Task: estimate the GGA-PBEsol result for MoWAl10 in P312 (1 + 1 superlattice).
Answer: computed band gap 0.0 eV

Q: What does rev-vdW-DF2 give for ZrTiSe2H2Br2 in R3m (2 + 2 superlattice)?
A: The computed band gap is 1.1 eV.

Q: What does HSE give for monoclinic Sc2SeSF2 in P21/m, monoclinic (4:4 superlattice)?
A: The computed band gap is 1.2 eV.

Task: estimate the PBEsol+D3(BJ) result for Mg3ZnSe4 in P-43m.
Answer: computed band gap 2.0 eV

Task: estimate the HSE12 result for orthorhombic Ta2Mo2CoIrRh2 in Pmmm, orthorhombic (1:1 superlattice).
Answer: computed band gap 0.0 eV

Q: What does HSE give for PbO in Pmn21?
A: The computed band gap is 2.6 eV.
Measurements on PbO (litharge (α, tetragonal), P4/nmm) find a band gap of 1.9 eV.

Q: What does WC give for hexagonal LuCuSi in P63/mmc, hexagonal?
A: The computed band gap is 0.0 eV.

Task: estimate the HSE12 result for monoclinic Ta2Te2Se3S3 in Pm, monoclinic (1:1 superlattice).
Answer: computed band gap 0.0 eV

Task: estimate the evGW@r2SCAN result for RbBrF in I4/mmm.
Answer: computed band gap 6.4 eV

Q: What does EV93 give for A15 Mo3Ge in Pm-3n?
A: The computed band gap is 0.0 eV.
Experimentally, it has a band gap of 0 eV (a metal, no gap).

Task: estimate the GGA-PBEsol result for tetragonal MoWIrCo in P4/mmm, tetragonal (1:1 superlattice).
Answer: computed band gap 0.0 eV

Task: estimate the evGW@r2SCAN result for B1 PbS.
Answer: computed band gap 0.9 eV
As measured, it has a band gap of 0.41 eV (direct).

Q: What does optPBE-vdW give for orthorhombic LuScMn2Ru2Si4 in C222, orthorhombic?
A: The computed band gap is 0.0 eV.

Q: What does r²SCAN give for rhombohedral K2TaNbO6 in R3m, rhombohedral (2:2 superlattice)?
A: The computed band gap is 2.5 eV.
In the lab, KTa0.5Nb0.5O3 (alloy) shows a band gap of 3.6 eV.

Q: What does HSE give for trigonal TlSnBi in P3m1, trigonal?
A: The computed band gap is 0.0 eV.

Task: estimate the r²SCAN result for trigonal CsRbAgCuTe2 in P3m1, trigonal (1:1 superlattice).
Answer: computed band gap 0.8 eV

Q: What does HSE give for a two-dimensional (2D) nanosheet of CaTlSCl (180°-twisted bilayer, Tl-on-S stacking)?
A: The computed band gap is 1.4 eV.

Task: estimate the rev-vdW-DF2 result for M'-YTaO4 in P2/c.
Answer: computed band gap 4.1 eV
As measured, it has a band gap of 5.1 eV (powder, absorption edge and luminescence excitation).

Q: What does LDA give for tetragonal ReMoB2 in I-4m2, tetragonal (1:1 superlattice)?
A: The computed band gap is 0.0 eV.

Task: estimate the evGW0@r2SCAN result for monoclinic Mg2SnGeO6 in C2/m, monoclinic (1:1 superlattice).
Answer: computed band gap 4.8 eV

Q: What does WC give for rhombohedral CdTi2C in R-3m, rhombohedral?
A: The computed band gap is 0.0 eV.

Q: What does HSE give for L12 Ag3In?
A: The computed band gap is 0.0 eV.

Q: What does HSE give for LaGaTeSe in Pm (4 + 4 superlattice)?
A: The computed band gap is 1.8 eV.

Task: estimate the WC result for Na2ZnFeF6 in Amm2 (2 + 2 superlattice).
Answer: computed band gap 0.0 eV